First-principles data

triclinic Hf₂TiSe₃S₃ (P1, No. 1), at p = 4.5 GPa by SCAN (remark: doubtful: the gap is so narrow that the bands may be crossed or inverted) -> theoretical band gap 0.07 eV
BaSr2Zr3O9 (P4/mmm) by mBJ -> theoretical band gap 4.26 eV
orthorhombic MgZrZn₂ (Amm2, No. 38) by PBEsol -> density of states within about 0.2 eV of the Fermi level 0.591 states/eV per atom, mean Fermi velocity 4.188 10⁵ m/s, shear modulus (Hill average) 42.63 GPa, Young's modulus (Hill average) 109.3 GPa, Drude plasma energy (mean over directions) 4.267 eV, resistivity times mean free path, ρλ (mean over directions) 13.39 10⁻¹⁶ Ω m²
AuPd2Zn (I4/mmm) by PET-OMAD-S (machine-learned potential) -> elastic constant C44 77.46 GPa, Poisson's ratio (Hill average) 0.382, longitudinal speed of sound in a polycrystal 4.119 km/s, transverse speed of sound in a polycrystal 1.802 km/s, elastic Debye temperature 246.5 K
orthorhombic magnesium telluride (Pmmn, No. 59) by PBEsol (remark: without LO-TO splitting) -> top optical phonon 290 cm⁻¹
monoclinic SrNbP₂O₈ (C2/m, No. 12) by HISS (remark: doubtful: a missing or small moment may come from starting with too little spin, or none) -> theoretical band gap 0.00 eV
monoclinic K₄H₂O₂BrCl (Pm, No. 6) by vdW-DF-C09 -> mean electron mass 0.43 electron masses
monoclinic Ba₅SrS₂Se₄ (C2/m, No. 12) by MACE-MPA-0+D3(BJ) (machine-learned potential) -> shear modulus (Hill average) 25.72 GPa, Young's modulus (Hill average) 64.43 GPa, highest zone-centre vibration of the computed cell 215.9 cm⁻¹, energy of mixing from Ba3SSe2 and Sr3SSe2 in the P-3m1 structure 6.759 meV/atom, Poisson's ratio (Hill average) 0.253, longitudinal speed of sound in a polycrystal 4.065 km/s
tetragonal Y₃PdMg₂ (P4/mmm, No. 123) by HSE06 -> density of states within about 0.2 eV of the Fermi level 0.586 states/eV per atom
orthorhombic Sc₂AgAl (Cmcm, No. 63) by HSE06 -> density of states within about 0.2 eV of the Fermi level 0.508 states/eV per atom
CsRbZnSe (F-43m) by PET-OMat-S (machine-learned potential) -> shear modulus (Hill average) 6.49 GPa, Young's modulus (Hill average) 16.69 GPa, elastic constant C11 22.35 GPa, elastic constant C12 6.96 GPa, elastic constant C13 9.66 GPa, elastic constant C33 19.68 GPa
hexagonal MoNiRu (P-6m2, No. 187), keeping the MoNiCu lattice by r2SCAN -> density of states within about 0.2 eV of the Fermi level 1.214 states/eV per atom, mean Fermi velocity 3.365 10⁵ m/s, spin polarisation near the Fermi level 7.17 %, largest spin moment on one atom 0.477 μB
trigonal Ga₃As₂Sb (P3m1, No. 156) by r²SCANh -> theoretical band gap 0.38 eV
hexagonal Ba₂NiAuAs₂ (P-6m2, No. 187) by PBEsol (remark: doubtful: two programs disagree under PBEsol) -> resistivity times mean free path, ρλ (along c) 424.3 10⁻¹⁶ Ω m²
LiCu3 (Pm-3m) by LDA -> volume 11.0 Å³ per atom
cubic bismuth monotelluride (Fm-3m, No. 225), keeping the InTe lattice by r2SCAN -> theoretical band gap 0.00 eV
tetragonal HfPt₈ (I4/mmm, No. 139) by PBEsol -> energy of formation -0.53 eV per atom
orthorhombic La₂CP₃ (Imm2, No. 44) by optB88-vdW -> density of states within about 0.2 eV of the Fermi level 0.306 states/eV per atom
NbVP (P-62m) by WC -> density of states within about 0.2 eV of the Fermi level 0.518 states/eV per atom
tetragonal NbTa₂Mo₅ (I4/mmm, No. 139) by r2SCAN -> energy of formation -0.15 eV per atom
IF3 (Cmc21), at 2 GPa by LDA (remark: doubtful: it relaxed to a cell whose proportions differ from the given one's by over 8%; without LO-TO splitting) -> top optical phonon 554 cm⁻¹
monoclinic WSeTe (Cm, No. 8) by rVV10 -> volume 24.0 Å³ per atom
8H-zinc monosulfide by HSE06 -> lattice constant a 3.836 Å, lattice constant c 25.07 Å, density 4.052 g/cm³, mean distance to the nearest neighbour 2.349 Å, shortest distance from S to its first shell of neighbours 2.348 Å, longest distance from S to its first shell of neighbours 2.353 Å [experiment: a = 3.82, c = 24.96 Å (8H); ZnS (phase not stated): density 4.1 g/cm³]
MgZn2Ga3 (Cmmm) by HSE06 (remark: without LO-TO splitting) -> top optical phonon 235 cm⁻¹
cubic Co₂FeSi (Fm-3m, No. 225), +0.75% (001) biaxial strain by rSCAN -> net moment 1.50 μB per atom [experiment: unstrained Co2FeSi (L2_1 Heusler, Fm-3m): saturation moment per atom 1.492 μB (5 K, SQUID magnetometry)]
Pt2CuAu (I4/mmm), on the lattice of Pt2CuZn by OFR2 -> theoretical band gap 0.00 eV
orthorhombic NbNiPt₂ (Pmmn, No. 59) by r2SCAN -> energy of formation -0.65 eV per atom
MgPt6Ga (P4/mmm) by PBEsol -> resistivity at 300 K 20.2 μΩ cm
tetragonal MgAlIn₂ (I-4m2, No. 119), -3% (001) biaxial strain by HSE06 -> volume 21.6 Å³ per atom
WMoS3Te (P3m1) by optPBE-vdW -> lowest optical phonon at the zone centre (negative if imaginary) 20.83 cm⁻¹
Si3CGe2 (I-4m2), -3.6% uniaxial strain along [110] by BLYP -> volume 18.1 Å³ per atom
trigonal SrPbSO₆ (P312, No. 149) by WC -> lowest optical phonon at the zone centre (negative if imaginary) 64.43 cm⁻¹